Task: estimate the Stillinger-Weber (force field) result for zincblende zinc(II) sulfide (space group F-43m).
Answer: volume 19.7 Å³ per atom
When it is measured, the volume is 20.51 Å³/atom (diffraction).

Q: What does DFT-PBEsol give for AlBaSi (space group P-6m2)?
A: The volume is 26.9 Å³ per atom.

Task: estimate the PET-OMat-S (machine-learned potential) result for BIn2P3 (space group I-4m2).
Answer: volume 20.7 Å³ per atom

Q: What does DFT-PBEsol give for AlCu (space group P2/m)?
A: The volume is 13.2 Å³ per atom.
When AlCu (C2/m) is measured, the volume is 14.03 Å³/atom (diffraction).